First-principles data

crystal & symmetry & system & experiment & theory & remark & result \\
\hline
Hf3SeS2 & Cmcm & - & - & WC & doubtful: it includes the strain energy of another functional's geometry & energy of mixing from HfSe and HfS in the P63/mmc structure 18.22 meV/atom \\
LaCu4In & Cmmm & - & - & WC & - & density of states within about 0.2 eV of the Fermi level 0.543 states/eV per atom \\
AlSnSe2 & I4/mcm, #140 & - & - & r²SCAN & - & calculated band gap 0.00 eV \\
Cs2CdCl2Br2 & I4/mmm & - & - & SOGGA & - & energy of formation -1.60 eV/atom \\
BaIrSiO6 & P312, #149 & [11-20] axis strained uniaxially by +1% & - & HSE06 & doubtful & calculated band gap 0.95 eV \\
Ag5Al & P-62m, #189 & - & - & rev-vdW-DF2 & - & density of states within about 0.2 eV of the Fermi level 0.273 states/eV per atom \\
NiPd3Co4 & C222, #21 & - & - & r2SCAN+rVV10 & - & net moment 1.20 μB/atom \\
Ga4AlN2Sb3 & R3m, #160 & - & - & r²SCAN & - & volume 21.4 Å³/atom \\
D022 TaPt3 & I4/mmm, #139 & - & - & HSE06 & - & elastic Debye temperature 329.8 K \\
Sn2Mg2S3Se & Pmm2, #25 & - & - & HISS+SOC & - & calculated smallest direct gap 0.820 eV; hole mass (harmonic mean over directions) 0.472 m_e \\
AgAuSn & I4mm, #107 & - & - & PBEsol & - & Drude plasma energy (along c) 5.445 eV; resistivity times mean free path, ρλ (mean over directions) 12.11 10⁻¹⁶ Ω m²; resistivity times mean free path, ρλ (in the basal plane) 10.47 10⁻¹⁶ Ω m²; resistivity times mean free path, ρλ (along c) 17.63 10⁻¹⁶ Ω m²; energy relative to the F-43m structure -11.85 meV/atom; Poisson's ratio (Hill average) 0.402 \\
Bi2O2Se & I4/mmm & at 2.5 GPa & - & HSE06 & - & calculated smallest direct gap 2.344 eV \\
SnSi2 & I-4m2, #119 & under biaxial strain of +2% in the (001) plane & - & GFN1-xTB (tight binding) & - & energy relative to the unstrained cell 5.593 meV/atom; mean in-plane stress, positive in tension 1.749 GPa \\
Ga4Al2Sb3As3 & P-4m2, #115 & - & - & HSE06 & doubtful: it includes the strain energy of another functional's geometry & energy of formation -0.36 eV/atom \\
ZnPbF6 & R-3 & - & - & HSE06 & - & calculated smallest direct gap 4.014 eV \\
CaHfO3 & R3c & - & - & HSE06 & - & calculated smallest direct gap 6.476 eV \\
Cd4MgSeTe4 & R3m & - & - & AM05 & - & mean electron mass 0.09 m_e \\
Ga2PAs & P3m1 & +1% biaxial strain in the (0001) plane, other dimensions held & GaP0.5As0.5 (alloy, F-43m): smallest direct gap = 2.04 eV (polycrystal, 1e+17 carriers per cm³, 300 K, electroreflectance) & r2SCANh & - & calculated smallest direct gap 1.641 eV \\
Ca2ZnO3 & C2/m, #12 & - & - & r²SCAN & doubtful & hole mass (harmonic mean over directions) 1.634 m_e \\
C2F6O3 & P-1, #2 & - & volume = 12.73 Å³/atom (diffraction) & rVV10 & - & volume 12.1 Å³/atom \\
CaCdAsCl & R-3m & on the lattice of CaZnAsCl & - & r2SCAN+D3(BJ) & - & mean distance to the nearest neighbour 2.655 Å; mean distance from the Cd site to its 4 nearest neighbours 2.666 Å \\
AlVO4 & Cmcm, #63 & at the lattice parameters of ScVO4 & - & r2SCAN+rVV10 & - & calculated smallest direct gap 3.199 eV \\
Ta3Ru & Pm-3n, #223 & at the lattice parameters of Mo3Ru & - & WC & - & calculated band gap 0.00 eV \\
SrCaO4 & P2/c & - & - & SevenNet-0 (machine-learned potential) & - & volume 14.2 Å³/atom \\